First-principles data

Task: estimate the GGA-PBEsol result for TiTa2Mo3 (P4/mmm).
Answer: bulk modulus 222 GPa

Task: estimate the GGA-PBEsol result for Mg3ZnSe4 (No. 121).
Answer: bulk modulus 52 GPa

Q: What does GGA-PBEsol give for Rb2PdH4 (I4/mmm)?
A: The bulk modulus is 14 GPa.

Q: What does r²SCAN give for MgNiN (No. 123)?
A: The bulk modulus is 137 GPa.

Task: estimate the GGA-PBEsol result for ScMo2Al4 (No. 139).
Answer: bulk modulus 144 GPa

Q: What does GGA-PBEsol give for PtSe (Fm-3m)?
A: The bulk modulus is 155 GPa.

Task: estimate the GGA-PBEsol result for Co5PdNi6 (No. 65).
Answer: bulk modulus 230 GPa

Task: estimate the GGA-PBEsol result for TiFePt2 (I4/mmm).
Answer: bulk modulus 233 GPa

Task: estimate the PET-MAD-S 1.6 (machine-learned potential) result for Zr6N5 (C2/m).
Answer: bulk modulus 205 GPa

Task: estimate the PET-MAD-S 1.6 (machine-learned potential) result for Ta3WRu2 (No. 123).
Answer: bulk modulus 192 GPa

Q: What does MACE-MPA-0 (machine-learned potential) give for Ti2RuPtBi2 (No. 122)?
A: The bulk modulus is 118 GPa.

Q: What does MACE-MPA-0 (machine-learned potential) give for Ti2CoAl3 (No. 194)?
A: The bulk modulus is 135 GPa.

Task: estimate the GGA-PBEsol result for Ti3In2Se6 (No. 12).
Answer: bulk modulus 45 GPa

Task: estimate the DFT-LDA result for cubic GeSe.
Answer: bulk modulus 73 GPa
When GeSe (Pnma) is measured, the bulk modulus is 37.9 GPa.

Task: estimate the rigid-ion Morse (force field) result for CaMgSn2O6 (No. 146).
Answer: bulk modulus 138 GPa

Q: What does GGA-PBEsol give for IrPdGe2 (No. 31)?
A: The bulk modulus is 176 GPa.

Task: estimate the MACE-MPA-0 (machine-learned potential) result for FeCo3Pt4Ni6 (Pm).
Answer: bulk modulus 209 GPa

Task: estimate the EAM (force field) result for FeCo4PtNi6 (No. 71).
Answer: bulk modulus 182 GPa

Task: estimate the EAM (force field) result for Zr3Ti2Pt (No. 65) (remark: doubtful: it relaxed to a cell whose proportions differ from the given one's by over 8%).
Answer: bulk modulus 121 GPa

Task: estimate the GGA-PBEsol result for Ga4Al2As5P (No. 21).
Answer: bulk modulus 73 GPa

Q: What does GGA-PBEsol give for Mn2Zr2CGe2 (No. 139)?
A: The bulk modulus is 178 GPa.

Q: What does GGA-PBEsol give for Ca2Au2PSb (No. 156)?
A: The bulk modulus is 60 GPa.

Task: estimate the PET-OMAD-S (machine-learned potential) result for Al2B2N3As (No. 8) (remark: doubtful: the cell is unstable against strain in DFT).
Answer: bulk modulus 113 GPa

Q: What does r2SCAN+D3(BJ) give for NbPt3S8 (No. 164)?
A: The bulk modulus is 45 GPa.

Task: estimate the SevenNet-l3i5 (machine-learned potential) result for CoNiCu6 (No. 156).
Answer: bulk modulus 167 GPa

Q: What does GGA-PBEsol give for SrNiGe3 (No. 107)?
A: The bulk modulus is 85 GPa.

Q: What does SevenNet-l3i5 (machine-learned potential) give for Mg4ZnSTeSe3 (No. 1)?
A: The bulk modulus is 45 GPa.

Task: estimate the GGA-PBEsol result for ScPtAg (No. 129).
Answer: bulk modulus 122 GPa

Q: What does GGA-PBEsol give for CoAuSn6 (No. 148)?
A: The bulk modulus is 70 GPa.

Task: estimate the HSE result for MgZnPt6 (Fm-3m).
Answer: bulk modulus 220 GPa

Q: What does HSE give for MgHgZn2Se3S (No. 8)?
A: The bulk modulus is 57 GPa.

Task: estimate the r²SCAN result for Li2Ga2SeTe3 (No. 5).
Answer: bulk modulus 32 GPa